First-principles data

Calculations on BaS₃ in P4̄2₁m with r2SCAN+rVV10 yield a volume per atom of 24.6 A^3/atom. Measurements on BaS3 (P21212) find a volume of 24.16 Å³/atom (diffraction).

Calculations on Cs2CdFe(CN)6 in Fm-3m with r²SCAN yield a volume per atom of 19.2 A^3/atom.

With r²SCAN, we obtain for ordered Ga₀.₅Al₀.₅Sb in I4̄2d a volume per atom of 29.1 A^3/atom.

With r²SCAN, we obtain for Tm2V3Ge4 in Pnma a volume per atom of 17.1 A^3/atom.

With r2SCAN+rVV10, we obtain for Ba₃P₁₄ in P2₁/c a volume per atom of 25.0 A^3/atom. When it is measured, the volume is 24.94 Å³/atom (diffraction).

With PBEsol, we obtain for NbTa₂C₂ in R3̄m a volume per atom of 12.6 A^3/atom.

With r2SCAN+rVV10, we obtain for Cd₃Te₂S in P3m1 a volume per atom of 31.2 A^3/atom.

With r2SCAN+rVV10, we obtain for ZrP in Fm3̄m a volume per atom of 18.4 A^3/atom. As measured, ZrP (Fm-3m) has a volume of 18.30 Å³/atom (diffraction).

With r²SCAN, we obtain for Hf₄UN₅ in R3̄m a volume per atom of 12.2 A^3/atom.

Calculations on Dy3Se2 in R-3m with r2SCAN+rVV10 yield a volume per atom of 25.8 A^3/atom.

Calculations on Rh₇AlBa₈F₄₀ in P1̄ with r²SCAN yield a volume per atom of 14.1 A^3/atom.

Calculations on CuRhZr in Cmcm with r²SCAN yield a volume per atom of 16.1 A^3/atom.